Calculated properties

Measurements on As2Mn2Zn (P-3m1) find a volume of 19.13 Å³/atom (diffraction). With r2SCAN, we obtain for As2Mn2Zn (P4_2/nmc) an average volume per atom of 20 Å³/atom.

With PBE0, we obtain for FH (Cmc2_1) an average volume per atom of 11 Å³/atom.

With r2SCAN+rVV10, we obtain for Zn4TeCl6 (F-43m) an average volume per atom of 32 Å³/atom.

Calculations on AuCsMnTe2 (Cmme) with r2SCAN+rVV10 yield an average volume per atom of 33 Å³/atom.

With r2SCAN, we obtain for CsLiMnS2 (I-4m2) an average volume per atom of 24 Å³/atom.

When InLaO3 (Pnma) is measured, the volume is 13.97 Å³/atom (295 K, diffraction). With HSE06, we obtain for InLaO3 (R3c) an average volume per atom of 14 Å³/atom.

Measurements on InK2Na3O4 (Pnnm) find a volume of 16.69 Å³/atom (diffraction). With r2SCAN, we obtain for InK2Na3O4 (Pnnm) an average volume per atom of 16 Å³/atom.

Calculations on GeMgNa2O4 (C222_1) with r2SCAN yield an average volume per atom of 14 Å³/atom.

In the lab, Cl3Sc (R-3) shows a volume of 26.11 Å³/atom (293 K, diffraction). With r2SCAN, we obtain for Cl3Sc (Pm-3m) an average volume per atom of 31 Å³/atom.

With r2SCAN, we obtain for Mg2Mo5N9Zn2 (P-6m2) an average volume per atom of 10 Å³/atom.

In experiments on BiF6Rb (R-3), the volume is 16.93 Å³/atom (diffraction). Calculations on BiF6Rb (P4_2/m) with r2SCAN yield an average volume per atom of 19 Å³/atom.

With HSE06, we obtain for Cs3TlF4 (Pm-3m) an average volume per atom of 27 Å³/atom.

With r2SCAN, we obtain for AgNa2Sn (F-43m) an average volume per atom of 22 Å³/atom.

Calculations on KPt2 (Fd-3m) with PBE yield an average volume per atom of 20 Å³/atom.

Calculations on B4CRe2Tc (P-6m2) with r2SCAN yield an average volume per atom of 9 Å³/atom.

Calculations on PaH2 (R-3m) with r2SCAN yield an average volume per atom of 12 Å³/atom.